DFT results

Task: estimate the HSE06 result for HfMo2Se2Te4 in P3m1 (remark: doubtful: it includes the strain energy of another functional's geometry).
Answer: E_form -0.66 eV atom⁻¹

Task: estimate the PBEsol result for tin nitride (Sn4N5) in No. 12.
Answer: E_form 0.30 eV atom⁻¹

Task: estimate the r2SCAN result for cobalt gallium arsenide (Co5GaAs) in No. 123.
Answer: optical reflectivity at a wavelength of 589 nm 60.41 %, RI at 589 nm 2.199, extinction coefficient at 589 nm 3.462, RI at 193 nm 1.722 and extinction coefficient at 193 nm 1.587

Task: estimate the r2SCAN+D3(BJ) result for C8H4N2Se2 in No. 14 (1.5 GPa).
Answer: cell volume per atom 11.2 A^3/atom

Q: What does PBEsol give for BaAg2MnSe4 in I222 (on the lattice of BaAg2MnS4)?
A: The computed energy gap is 0.00 eV.

Task: estimate the r2SCAN result for barium ruthenium fluoride (BaRuF6) in No. 166.
Answer: mass per unit volume 5.031 g cm⁻³, mean nearest-neighbour distance 2.035 Å, a 7.499 Å, lattice constant c 7.164 Å and average nearest-neighbor distance at the 6-coordinate Ru site 1.928 Å

Task: estimate the r2SCAN result for Co2PdFe9 in P4/mmm.
Answer: E_form -0.09 eV atom⁻¹

In experiments on AgAlS2 (P3m1), the volume is 18.14 Å³/atom (diffraction).
Q: What does r2SCAN+SOC give for AgAlS2 in Pna21?
A: The cell volume per atom is 21.3 A^3/atom.

Task: estimate the r2SCAN+SOC result for ZrIr3Ga2 intermetallic in No. 123 (5 GPa).
Answer: density of electronic states g(E) within roughly 0.2 eV on either side of the Fermi level 0.300 states/eV per atom

Q: What does PET-OMat-S (machine-learned potential) give for sodium aluminum silicide (NaAlSi) in No. 129 (+2% equibiaxial strain in (001)) (remark: without LO-TO splitting)?
A: The highest Γ-point phonon frequency is 368 1/cm.

Task: estimate the PBEsol result for Fe3PtNi2 in Cmmm.
Answer: cell volume per atom 11.7 A^3/atom

Task: estimate the r2SCAN result for Cd3AsCl3 in No. 6.
Answer: average electron effective mass 0.21 m0

Task: estimate the LAK result for beryllium arsenide (BeAs2) in No. 15.
Answer: m_h* (harmonic average over directions) 0.220 m0

Task: estimate the PBEsol result for MgCoIrSn intermetallic in No. 216.
Answer: net spin moment 0.08 μ_B/atom

Task: estimate the PET-OMat-S (machine-learned potential) result for barium palladium antimonide (BaPdSb) in No. 194.
Answer: G_Hill 17.56 GPa, Young's modulus (Voigt–Reuss–Hill average) 47.14 GPa, elastic constant C11 88.83 GPa, elastic constant C12 61.67 GPa, elastic constant C13 27.26 GPa and elastic constant C33 61.19 GPa

Task: estimate the PBEsol result for gold silver chloride (AuAgCl6) in No. 149 (remark: doubtful: the gap is so narrow that the bands may be crossed or inverted).
Answer: computed energy gap 0.06 eV